{"compound": "YSiGe", "space_group": "P6/mmm, hexagonal", "system": "superlattice with 4/4 periodicity", "method": "DFT (r2SCAN)", "mass density [g/cm³]": 5.141, "mean nearest-neighbor separation [Å]": 2.681, "unit-cell parameter a [Å]": 4.258, "lattice constant c [Å]": 31.20, "average nearest-neighbor distance around Si (CN = 3) [Å]": 2.458, "average nearest-neighbor distance around Ge (CN = 3) [Å]": 2.458}
{"compound": "niobium diboride", "space_group": "R-3m, rhombohedral", "method": "WC", "N(E) within ~0.4 eV of E_F [states/eV per atom]": 0.151}
{"compound": "NaPoSeS", "space_group": "I-4m2, tetragonal", "system": "superlattice with 1/1 periodicity", "method": "DFT (r2SCAN)", "volume per atom [Å3/atom]": 25}
{"compound": "Rh2BiSbS2", "space_group": "P21, monoclinic", "system": "superlattice with 2/2 periodicity", "method": "DFT (PBEsol)", "harmonic average of the effective mass of holes over crystal directions [m_e]": 0.357}
{"compound": "Ca2PdIrIn", "space_group": "Pmmm, orthorhombic", "system": "superlattice with 1/1 periodicity", "method": "SCAN", "remark": "doubtful: it includes the strain energy of another functional's geometry", "ΔE_f [eV atom⁻¹]": -0.7}
{"compound": "MoAl5", "space_group": "P6322, hexagonal", "method": "rSCAN", "N(E) within ~0.4 eV of E_F [states/eV per atom]": 0.182}
{"compound": "LiCoIrSi", "space_group": "F-43m, cubic", "system": "superlattice with 1/1 periodicity", "method": "HSE12s", "N(E) within ~0.4 eV of E_F [states/eV per atom]": 0.211, "VRH shear modulus G [GPa]": 140.5, "E_Hill [GPa]": 348.4, "maximum zone-centre vibrational frequency of the computational cell [cm⁻¹]": 551.6, "ν_VRH": 0.240, "longitudinal sound speed in the polycrystalline material [km/s]": 6.134}
{"compound": "WPd4", "space_group": "I4/m, tetragonal", "method": "PET-OMAD-S (machine-learned potential)", "ΔE_f [eV atom⁻¹]": -0.2}
{"compound": "CaAu2Sn2", "space_group": "C2/m", "method": "PET-MAD-S 1.6 (machine-learned potential)", "volume per atom [Å3/atom]": 24}
{"compound": "CuCNS", "space_group": "P63mc, hexagonal", "experimental value": "band gap 3.6 eV", "method": "r2SCAN-L", "calculated E_g [eV]": 2.1}
{"compound": "Ta4MnP", "space_group": "P4/mcc, tetragonal", "method": "DFT (PBEsol)", "volume per atom [Å3/atom]": 16}
{"compound": "NaBC", "space_group": "P63/mmc", "method": "DFT (r2SCAN)", "ΔE_f [eV atom⁻¹]": -0.2}
{"compound": "RbKCdO2", "space_group": "I4mm, tetragonal", "method": "SevenNet-l3i5+D3(BJ) (machine-learned potential)", "volume per atom [Å3/atom]": 23}
{"compound": "CoPdNi6Ge4", "space_group": "P4mm, tetragonal", "system": "superlattice with 1/1 periodicity", "method": "DFT (r2SCAN)", "mass density [g/cm³]": 9.021, "mean nearest-neighbor separation [Å]": 2.334, "unit-cell parameter a [Å]": 3.498, "lattice constant c [Å]": 12.16, "average nearest-neighbor distance around Co (CN = 9) [Å]": 2.574, "average nearest-neighbor distance around Pd (CN = 9) [Å]": 2.690}
{"compound": "Y5C", "space_group": "R-3m, rhombohedral", "method": "SevenNet-0 (machine-learned potential)", "ΔE_f [eV atom⁻¹]": -0.2}
{"compound": "Mg2TiVIr2Zn2", "space_group": "P-4m2, tetragonal", "system": "superlattice with 1/1 periodicity", "method": "DFT (r2SCAN)", "volume per atom [Å3/atom]": 15}
{"compound": "Cr6CoRh", "space_group": "Pm-3, cubic", "system": "superlattice with 1/1 periodicity", "method": "revTPSS", "total magnetic moment per atom [Bohr magnetons per atom]": 0.4}
{"compound": "aluminium arsenide", "space_group": "P42/mnm, tetragonal", "experimental value": "AlAs (zincblende, F-43m): refractive index 3.2 (298 K)", "method": "PBEsol+D3(BJ)", "strong-absorption edge at α = 10 × 10⁴ cm⁻¹ [eV]": 2.627, "power reflection coefficient at 589 nm [%]": 32.76, "refractive index n (λ = 589 nm)": 3.677, "589 nm extinction coefficient": 0.035, "refractive index n (λ = 193 nm)": 1.205, "193 nm extinction coefficient": 2.713}
{"compound": "Nb6GeSb", "space_group": "Pm-3, cubic", "system": "superlattice with 1/1 periodicity", "method": "PET-OMat-S (machine-learned potential)", "bulk modulus B [GPa]": 162}
{"compound": "Ca6Mg2CN", "space_group": "P4/mmm", "system": "1 + 1 superlattice", "method": "DFT (LDA)", "N(E) within ~0.4 eV of E_F [states/eV per atom]": 0.850}
{"compound": "Hf3Zr3Ru4Ir2", "space_group": "P4/mmm, tetragonal", "system": "superlattice with 1/1 periodicity", "method": "hybrid DFT (HSE06)", "calculated E_g [eV]": 0.0}
{"compound": "MgMnSe2", "space_group": "P4/mmm, tetragonal", "system": "superlattice with 1/1 periodicity", "method": "rSCAN", "remark": "not the ground state", "ΔE_f [eV atom⁻¹]": -1.2}
{"compound": "Zn2Sn2PBi2Sb", "space_group": "P1", "method": "DFT (PBEsol)", "unit-cell parameter a [Å]": 6.190, "lattice constant b [Å]": 6.231, "lattice constant c [Å]": 7.572, "mass density [g/cm³]": 6.516, "mean nearest-neighbor separation [Å]": 2.525, "average nearest-neighbor distance around Sn (CN = 4) [Å]": 2.803}
{"compound": "Fe4Ni2AlGa", "space_group": "P-4m2, tetragonal", "system": "superlattice with 2/2 periodicity", "method": "TPSS", "total magnetic moment per atom [Bohr magnetons per atom]": 1.2}
{"compound": "Co2GaGe", "space_group": "Fm-3m, cubic", "method": "WC", "N(E) within ~0.4 eV of E_F [states/eV per atom]": 0.526, "degree of spin polarisation around E_F [%]": 12.76, "largest on-site spin moment [Bohr magnetons]": 0.620}
{"compound": "zinc silicon diphosphide", "space_group": "R3m, rhombohedral", "method": "DFT (r2SCAN)", "volume per atom [Å3/atom]": 19}
{"compound": "Ti3Nb3Si2", "space_group": "P21/m, monoclinic", "system": "superlattice with 2/2 periodicity", "method": "DFT (PBEsol)", "calculated E_g [eV]": 0.0}
{"compound": "Pd2AgHg", "space_group": "P4/mmm, tetragonal", "method": "SOGGA11", "N(E) within ~0.4 eV of E_F [states/eV per atom]": 0.280}
{"compound": "ZrCuSiP", "space_group": "P4/nmm, tetragonal", "method": "TPSS", "N(E) within ~0.4 eV of E_F [states/eV per atom]": 0.192}
{"compound": "B2AsP", "space_group": "P-4m2, tetragonal", "system": "superlattice with 1/1 periodicity", "method": "DD-PBE0", "calculated E_g [eV]": 1.6}
{"compound": "MoWSiGe3", "space_group": "Cm, monoclinic", "system": "superlattice with 2/2 periodicity", "method": "DFT (r2SCAN)", "N(E) within ~0.4 eV of E_F [states/eV per atom]": 0.173, "VRH shear modulus G [GPa]": 166.0, "E_Hill [GPa]": 387.0, "ν_VRH": 0.166, "longitudinal sound speed in the polycrystalline material [km/s]": 6.454, "shear sound speed (polycrystalline) [km/s]": 4.086}
{"compound": "Sr2Fe2Bi2N", "space_group": "C2/m, monoclinic", "method": "PBEsol+DMFT", "remark": "not the ground state", "maximum long-time d-shell magnetic moment in the paramagnetic phase [Bohr magnetons]": 0.948, "highest instantaneous on-site magnetic moment of the d electrons [Bohr magnetons]": 2.019, "m*/m_band": 2.028}